Crystal & Symmetry & System & Functional & Remark & Result & lab value \\
\hline
BaTaNO$_2$ & P4mm & - & MS0 & - & cell volume per atom 14.4 Å³/atom & - \\
BaIr$_2$Cu & R3m & - & MACE-MPA-0 (machine-learned potential) & - & cell volume per atom 23.5 Å³/atom & - \\
CaLaAsSe & R3m & - & WC & - & hole effective mass (harmonic mean over directions) 0.581 m_e & - \\
Ba2NaAuO4 & P4/mmm & - & HSE06 & - & cell volume per atom 16.7 Å³/atom & - \\
FeGa2Te4 & P-42m & -3.6% uniaxial strain along [001] & PBEsol+DMFT & not the ground state & largest local d moment surviving at long times in the paramagnet 3.016 Bohr magnetons; maximum instantaneous local moment of a d shell 3.105 Bohr magnetons & - \\
Rh$_2$Ni$_2$Mg$_3$In & Fmmm & -1.5% (100) biaxial strain & r2SCAN & - & lowest ω$_{opt}$(Γ) (< 0 if imaginary) 66.57 cm⁻¹ & - \\
SiC (silicon carbide) & P$\bar{6}$m2 & -2% strain applied along the [0001] axis & rev-vdW-DF2 & - & cell volume per atom 13.5 Å³/atom & unstrained SiC (R3m): volume 10.36 Å³/atom (diffraction) \\
CsGeSb & P3m1 & - & PBEsol & doubtful & average high-frequency dielectric constant 22.72; directionally averaged long-wavelength refractive index 4.767 & - \\